Ca3NSb [Pm-3m] by MS2 → calculated energy band gap 0.5 eV
La2SbP [P4/mmm] by PBE → calculated energy band gap 0.0 eV
Ru2GeTa [P4/mmm] by PBEsol → calculated energy band gap 0.0 eV
Ga3Ni2 [P-3m1], biaxially strained by +2% in the (0001) plane, cell otherwise fixed by PBEsol → calculated energy band gap 0.0 eV
rock-salt YS [Fm-3m], +2% uniaxial strain along [110] by PBEsol → calculated energy band gap 0.0 eV [observed: unstrained YS (Fm-3m): band gap 0 eV (a metal, no gap)]
graphite (carbon) [P63/mmc] by HSE06 → calculated energy band gap 0.0 eV [observed: band gap 0.0 eV (graphite, 0 K)]
Al2AsSb [P-4m2], +2.4% uniaxial strain along [001] by HSE06 → calculated energy band gap 1.4 eV
InScN2 [R-3m] by PBEsol+SOC → calculated energy band gap 1.8 eV
titanium dioxide [Pnma] by PBEsol → calculated energy band gap 3.1 eV [observed: TiO2 (phase not stated): band gap 3.0 eV (bulk)]
Zn4SeS3 [P-43m] by AM05 → calculated energy band gap 2.0 eV
D022 vanadium trialuminide, uniaxial [110] strain of -0.8% by PBE → calculated energy band gap 0.0 eV
Mo2GeSi [Fm-3m], in the unit cell of Ru2GeSi by PBEsol → calculated energy band gap 0.0 eV
strontium iodide [Fm-3m] by PBE0@PBE → calculated energy band gap 4.7 eV
rock-salt barium selenide by PBE0@PBE → calculated energy band gap 3.4 eV [observed: band gap 3.6 eV]
ScInAlN3 [P3m1], +3% uniaxial strain along [0001] by PBE → calculated energy band gap 1.4 eV
zinc-blende beryllium sulfide [F-43m], +3% [111] uniaxial strain, lateral dimensions fixed by r2SCAN0 → calculated energy band gap 5.0 eV [observed: unstrained BeS (F-43m): band gap 5.5 eV]